Simulation summary

formula & space group & case & observed & theory & result \\
\hline
Na3LiFe4S8 & P1, no. 1 & - & - & PBE & mean atomic volume 22.3 Å³/atom \\
KFeCr2O8 & C2/m, no. 12 & - & - & PBE & shortest Cr–neighbor distance in the first coordination shell 1.618 Å; first-shell Cr bond distance (max.) 1.683 Å \\
TiNbAlC & P-6m2 & P-6m2 order with 0% unlike pairs & TiNbAlC (alloy, P63/mmc): bulk modulus 183 GPa (synchrotron XRD in diamond anvil cell) & PET-MAD-S 1.6 (machine-learned potential) & K_0 155 GPa \\
SrZrB4C4 & P4/m, no. 83 & - & - & PBEsol & electronic density of states near the Fermi level (within about 0.2 eV) 0.098 states/eV per atom \\